DFT results

compound, symmetry, system, functional, calculated band gap [eV], measured
SrCa3PtO6, R-3c, -, r²SCAN, 2.62, -
MoF4, Fddd, NSP calculation, r²SCAN+rVV10, 0.00, -
BeCO3, Ama2, -, PBE0, 8.86, -
RhNbTi2, P4/mmm, -, r²SCAN, 0.00, -
AgNaC2, P4/mmm, -, HSE, 1.79, -
CeTa2O6, P-1, -, GGA-PBE, 0.12, -
Cs2Na2HfTe4, C222, -, r²SCAN+rVV10, 2.31, -
ZnBa2As2, Ibam, -, HSE, 1.21, -
TcRbF4, C2/c, -, PBE0, 5.22, -
Pd2SBr2, I41/amd, -, HSE, 1.96, -
TaTlF6, R-3m, -, GGA-PBE, 5.67, -
PaLaBa2O6, Fm-3m, -, HSE, 5.02, -
Bi2TeSe2, P3m1, -, HSE, 1.00, "Bi2TeSe2 (alloy, R-3m): band gap = 0.25 eV (ARPES at 10-80 K)"
LiH, Fm-3m, -, GGA-PBEsol, 2.73, -
AuPSe4, P42/mcm, -, HSE, 0.98, -
KLaSiS4, P21, -, HSE, 3.62, -
AlAcF6, R-3, -, HSE, 10.25, -
Ga2Co2Se2S3, C2, -, r²SCAN, 1.13, -
Pb2RbClF4, P4/mmm, -, HSEsol, 3.71, -
Cu2RbI3, Cmcm, -, an optimally tuned hybrid with spin-orbit coupling, 4.80, -
BiTlF4, P4/mmm, -, HSE, 4.59, -
CsSnI3, R-3m, -, HSE, 1.87, -
CdPbCaCl6, P-6, -, DD-RSH-CAM with spin-orbit coupling, 4.74, -
RbLuHfO4, P21/c, -, HSEsol, 5.91, -
Sr2YSi6, I41/amd, -, r²SCAN, 0.00, -
Zn3HfTaN5, P21, -, HSE, 3.64, -
Co5O8, F-43m, -, r²SCAN+rVV10, 0.00, -
LiMg2Tl, Fm-3m, -, r²SCAN, 0.00, -
Tl2Pd, I4/mcm, -, r²SCAN, 0.00, "band gap = 0 eV (C16, a metal, no gap)"
Mg3Se5I4, C2, -, HSE06+D3, 2.38, -
Lu2WO6, Aea2, -, HSE, 4.01, -
NiLu3O6, Cmc21, -, r²SCAN+U, 1.33, -